Calculated properties

AgInTe2 in P-4m2, No. 115; LDA (remark: doubtful: it includes the strain energy of another functional's geometry); energy relative to the I-42d structure 8.67 meV/atom
SnSe2 in C2221; r2SCAN; computed band gap 1.25 eV; vs experimental value: SnSe2 (phase not stated): band gap 1.0 eV (single crystal, indirect, forbidden transitions, optical absorption)
Ba2CaWO6 in I4/m, No. 87; r2SCAN; lattice constant a 5.937 Å; lattice constant c 8.464 Å; density 6.619 g/cm³; mean distance to the nearest neighbour 2.145 Å; vs experimental value: a = 5.93, c = 8.397 Å (diffraction)
MgLa2O4 in Cmce; SevenNet-0 (machine-learned potential); formation energy -3.20 eV per atom
Zr2Pt3In2 in R-3m; r2SCAN; formation energy -0.84 eV per atom
Ti4Pt4SnSi3 in P-43m, No. 215; TM; volume 17.4 Å³ per atom
NiSnGe in F-43m; optPBE-vdW; elastic constant C44 17.42 GPa; Drude plasma energy (mean over directions) 6.140 eV; resistivity times mean free path, ρλ (mean over directions) 10.86 10⁻¹⁶ Ω m²; Poisson's ratio (Hill average) 0.377; longitudinal speed of sound in a polycrystal 3.965 km/s; transverse speed of sound in a polycrystal 1.759 km/s
In3AlN2As2 in C2, No. 5; PBEsol; volume 19.3 Å³ per atom
H2P2ZrO6 in P-3m1, No. 164; HSE06+D3; computed band gap 6.17 eV
Al4S2TeSe3 in P1; WC (remark: doubtful: it includes the strain energy of another functional's geometry); energy of mixing from Al2SSe2 and Al2STe2 in the Imm2 structure 9.330 meV/atom
LiYAuTl in F-43m, No. 216; PET-OMat-S (machine-learned potential); shear modulus (Hill average) 31.45 GPa; Young's modulus (Hill average) 81.95 GPa; elastic constant C11 92.18 GPa; elastic constant C12 57.93 GPa; elastic constant C44 47.20 GPa; Poisson's ratio (Hill average) 0.303
NaLiNb2O6 in R3, No. 146; MN15-L; computed band gap 4.73 eV
BaAuSi in P-6m2; PBEsol; formation energy -0.62 eV per atom
CaZrP2O8 in P-3m1, No. 164; PBEsol; volume 13.1 Å³ per atom
Cu2ZnSiS4 in Pc, No. 7, +2% strain along the [100] axis, no transverse cell relaxation; r2SCAN (remark: without LO-TO splitting); highest zone-center phonon 499 cm⁻¹
Hg2Cd4SeTe5 in P3m1, No. 156; PBEsol; formation energy -0.31 eV per atom
Ca2Li2SeTeF2 in P4mm, No. 99; HISS; bulk modulus 50 GPa
ordered Ga0.25Al0.75As in P-43m, No. 215; PBEsol on HSE06 bands with spin–orbit coupling; electron mobility at 300 K (mean over directions) 2023 cm²/(V s); hole mobility at 300 K (mean over directions) 215.8 cm²/(V s)
MnGeN2 in P6_3/mmc, No. 194; r2SCAN; magnetic moment 0.71 μB per atom
AlVO4 in F-43m, No. 216; OFR2 (remark: doubtful); hole mass (harmonic mean over directions) 1.832 m_e
Ti2TaVGe2 in P-4m2, No. 115, in the Ti2ZrVGe2 lattice; PET-MAD-S 1.6 (machine-learned potential); lowest optical phonon at the zone centre (negative if imaginary) 105.7 cm⁻¹
Zr4NiPd in I422; r2SCAN; lowest optical phonon at the zone centre (negative if imaginary) 113.0 cm⁻¹
SrIrGe2 in R-3m, +2.25% biaxial strain in the (0001) plane; LDA; density of states within about 0.2 eV of the Fermi level 0.661 states/eV per atom; mean Fermi velocity 4.045 10⁵ m/s; energy relative to the unstrained cell 14.23 meV/atom; mean in-plane stress, positive in tension 4.988 GPa
Sc3Sb2Se in P-3m1, No. 164, in the Y3Sb2Se lattice; r2SCAN; resistivity from phonons at 300 K (in the basal plane) 53.96 μΩ cm; resistivity from phonons at 300 K (along c) 55.68 μΩ cm; electron-phonon coupling constant λ 0.385; electrons' mean free path at 300 K 4.477 nm
ordered Ta0.75Nb0.25Rh in I4/mmm, No. 139; PBEsol; elastic constant C33 426.9 GPa; elastic constant C44 123.0 GPa; Poisson's ratio (Hill average) 0.335; longitudinal speed of sound in a polycrystal 5.210 km/s; transverse speed of sound in a polycrystal 2.594 km/s; elastic Debye temperature 348.6 K
CaHfCu4Al2 in P-6m2, No. 187; SOGGA11; formation energy -0.28 eV per atom
Ag5Sn in C2; HSE06 (remark: without LO-TO splitting); highest zone-center phonon 153 cm⁻¹
TiRuAl2 in F-43m, No. 216; PBEsol; hole mass (harmonic mean over directions) 0.618 m_e; shear modulus (Hill average) 56.43 GPa; Young's modulus (Hill average) 152.6 GPa; elastic constant C11 194.2 GPa; elastic constant C12 161.2 GPa
MgY2ZrN4 in I-42m, No. 121, in the MgIn2ZrN4 lattice; r2SCAN (remark: without LO-TO splitting); highest zone-center phonon 725 cm⁻¹
HfTe2 in R-3m, No. 166; optB86b-vdW (remark: without LO-TO splitting); highest zone-center phonon 177 cm⁻¹
Sr4LaZn in P4/mmm, No. 123; r2SCAN; volume 43.3 Å³ per atom
Ti2NiAg in P4/mmm, No. 123, in the Sc2NiAg lattice; WC; density of states within about 0.2 eV of the Fermi level 1.605 states/eV per atom; mean Fermi velocity 1.865 10⁵ m/s; spin polarisation near the Fermi level 33.93 %; largest spin moment on one atom 0.525 μB